DFT results

Formula & Symmetry & System & Method & Computed bandgap [eV] & expt. \\
\hline
sodium lutetium sulfide & #166 & at the r²SCAN equilibrium geometry & r2SCAN0 & 4.23 & - \\
tetragonal CsAuCl3 perovskite & #139 & r2SCAN+rVV10 optimized structure & CAM-B3LYP & 3.26 & - \\
corundum-type divanadium trioxide & #167 & - & BEEF-vdW & 0.00 & V2O3 (monoclinic, antiferromagnetic insulator, C2/c): band gap = 0.75 eV (single crystal, optical conductivity) \\
m-hafnium(IV) oxide & - & - & DFT (r2SCAN) & 4.59 & band gap = 6.0 eV (monoclinic, approximate) \\
Cu2MgSiS4 & Pmn21 & on the r2SCAN structure & TASK & 3.00 & band gap = 3.2 eV (powder, UV/Vis/NIR diffuse reflectance) \\
antimony telluride iodide & #12 & r2SCAN+rVV10 optimized structure & PBEsol-1/2 & 1.34 & SbTeI (phase not stated): optical gap = 1.25 eV (along c, light polarised E parallel to c) \\
LuCd4O(BO3)3 & #8 & at the r²SCAN equilibrium geometry & HISS & 4.68 & - \\
MgTe2O5 & Pbcn & - & r2SCANh & 3.38 & - \\
cubic GaV4Se8 & - & - & HSEsol & 0.71 & band gap = 0.17 eV (cubic lacunar spinel, single crystal, 300 K, infrared reflectivity) \\
pentacalcium fluoride triphosphate & #176 & - & hybrid DFT (HSE06) & 7.43 & - \\
sulvanite copper niobium selenide & - & at the r²SCAN equilibrium geometry & an optimally tuned hybrid with spin-orbit coupling & 2.45 & band gap = 2.14 eV (powder, optical absorption) \\
CsCl-type caesium auride & #221 & at the r²SCAN equilibrium geometry & HISS & 1.11 & band gap = 2.5 eV \\
Ba5(BO3)3F & #62 & at the r²SCAN equilibrium geometry & G₀W₀@HSE06 & 7.07 & optical gap = 5.3 eV (orthorhombic, Sr5(BO3)3F type, single crystal, 300 K, optical absorption) \\
scheelite-type PbWO4 & I41/a & on the r2SCAN structure & hybrid DFT (HSE06) & 4.43 & band gap = 3.9 eV (scheelite) \\
cubic tricopper nitride & - & at the r²SCAN equilibrium geometry & r2SCAN0 & 1.63 & optical gap = 1.92 eV (anti-ReO3, UV-vis absorption) \\
higher manganese silicide Mn15Si26 & - & - & rev-vdW-DF2 & 0.00 & band gap = 0.7 eV (single crystal, thermal gap, extrapolated to 0 K, corrected for MnSi precipitates, resistivity vs temperature) \\